At the DFT-r2SCAN level, LaSc(BO3)2 (P21, no. 4) shows a shear modulus of 52 GPa and a Young's modulus of elasticity of 136 GPa.

At the DFT-r2SCAN level, the (100) face of BaPtSi3 (I4mm, no. 107) shows a γ_surf of 0.85 J m⁻².

According to r2SCAN+rVV10, Mg3CdTeSe3 (Cm, no. 8) has a volume of 28.2 A^3/atom.

According to G₀W₀@r2SCAN, GaAl2Se2S2 (P-3m1) has a quasi-particle gap from single-shot GW of 2.98 eV.

At the DFT-r2SCAN level, CoAlGeO5 (P-1) shows a bulk elastic modulus of 180 GPa.

At the r2SCAN+rVV10 level, the (100) surface of AgCl (F-43m) shows a γ_surf of 0.11 J m⁻².

At the DFT-r2SCAN level, the (01-12) face of Si2AsH4 (R-3, no. 148) shows a γ_surf of 0.10 J m⁻².

At the DFT-r2SCAN level, a dilute U dopant in ordered W0.5Mo0.5 (Cmmm, no. 65) shows a solution enthalpy ΔH_sol of uranium of 1.46 eV, a dissolution energy of uranium at saturation of 1.46 eV, a U impurity relaxation volume Ω_rel of 3.5 Å³ and an E_bind(U–vac) of 0.84 eV.

At the r2SCAN+rVV10 level, gray tin (tin) shows a density ρ of 5.66 g cm⁻³, a ΔE vs. competing phases of 0 meV per atom, a cohesive energy (E_coh) of 3.47 eV per atom and a N(EF) of 0.01 per eV per atom. Experimentally, it has a density of 5769 kg/m³ (α, 293 K) and a cohesive energy of 3.12 eV per atom (α).

According to DFT-r2SCAN, YIr (Cmcm, no. 63) has a formation energy per atom of -0.80 eV per atom. Experiment gives YIr (Pm-3m) a formation enthalpy of -132 kJ/mol (powder, direct synthesis calorimetry at 1473 K).

At the DFT-r2SCAN level, CoNi2 (P63/mmc, no. 194) shows a largest atom-resolved magnetic moment of 2.00 μ_B, a μ_0M_s of 1.22 T, a Fermi-level spin polarization magnitude of 75 % and an energetic preference for ferromagnetism over the lowest-lying alternative ordering of 14 meV per magnetic atom.

According to DFT-r2SCAN, CaMgGa4Te8 (P-4, no. 81) has a bulk elastic modulus of 26 GPa.

At the r2SCAN+rVV10 level, Li8Ca2Cu19 (P-3m1, no. 164) shows a magnetic moment per atom of 0.00 μ_B/atom.

According to DFT-r2SCAN, the (101) face of potarite (PdHg) (P4/mmm, no. 123) (slab: large) has an adsorption energy E_ads of H at the r2SCAN level of -0.15 eV, an adsorption energy E_ads of S at the r2SCAN level of -0.59 eV and a r2SCAN adsorption energy of H relative to that of S of 0.44 eV.

At the r2SCAN+rVV10 level, the (001) face of Cu2AuTaTe4 (P-42m, no. 111) shows a γ_surf of 0.50 J m⁻².

According to DFT-HSE06, AgAlS2 (Pna21) has a formation energy per atom of -0.91 eV per atom.

According to DFT-r2SCAN, Y2VO4(PO4) (I-4m2, no. 119) has a volume of 12.7 A^3/atom.

According to DFT-PBEsol, ordered Ta0.5Nb0.5C (P4/nmm, no. 129) has a formation energy per atom of -0.65 eV per atom.

At the DFT-r2SCAN level, BeGeAsP (Cc, no. 9) shows a magnetic moment per atom of 0.00 μ_B/atom.

According to HSE06 without dispersion (on r2SCAN+rVV10's structures), GaAlS3 (P321, no. 150) (scheme: MBD-FI, parts: layers) has a HSE06 exfoliation energy without dispersion correction of -2.1 meV/Å^2.

According to DFT-r2SCAN, Mn3Fe3Ge2 (P-6m2, no. 187) has a density ρ of 7.62 g cm⁻³, a ΔE vs. competing phases of 96 meV per atom, a cohesive energy (E_coh) of 3.96 eV per atom and a N(EF) of 0.57 per eV per atom.

At the DFT-r2SCAN level, LuPSe (Pnma, no. 62) shows a density ρ of 7.87 g cm⁻³, a ΔE vs. competing phases of 44 meV per atom, a cohesive energy (E_coh) of 4.93 eV per atom and a N(EF) of 0.01 per eV per atom.

At the G₀W₀@r2SCAN level, MgZnO2 (Pna21) shows a quasi-particle gap from single-shot GW of 4.78 eV. Measurements on Mg0.5Zn0.5O (alloy) find a band gap of 4.5 eV (film).

According to DFT-r2SCAN, HfNi4Cu (R3m, no. 160) has an rms electron velocity at the Fermi level of 2.50 10⁵ m/s, an unscreened plasma frequency along a of 3.16 eV, a plasma frequency along the b axis of 3.16 eV and an ωp (E ∥ c) of 2.67 eV.

According to HSE06+D3, Rb2BaOTe (P212121, no. 19) has a calculated minimum direct energy gap of 2.87 eV and a density ρ of 4.81 g cm⁻³.

At the r2SCAN+rVV10 level, ThTeSe (P-62m) shows a magnetic moment per atom of 0.00 μ_B/atom.

At the r2SCAN+rVV10 level, GaGeSe4 (I-42m, no. 121) shows a density ρ of 4.88 g cm⁻³, a ΔE vs. competing phases of 81 meV per atom, a cohesive energy (E_coh) of 3.34 eV per atom and a N(EF) of 0.50 per eV per atom.

At the DFT-r2SCAN level, Al2Ge3O9 (P-1) shows a density ρ of 5.41 g cm⁻³ and a cohesive energy (E_coh) of 5.50 eV per atom.

At the r2SCAN+rVV10 level, CsCo3Ge4 (R-3m, no. 166) shows a formation energy per atom of -0.07 eV per atom.

At the r2SCAN+rVV10 level, CsIrTe2 (R-3m, no. 166) shows a shear modulus of 29 GPa and a Young's modulus of elasticity of 73 GPa.

According to HSE06 with spin-orbit coupling, BeTe (F-43m) has a HSE06 direct–fundamental gap difference including SOC of 1.74 eV and an Eg(HSE06) − Eg(HSE06+SOC) of 0.31 eV.

According to HSEsol, Hg26BeS27 (F-43m, no. 216) has a volume of 24.5 A^3/atom.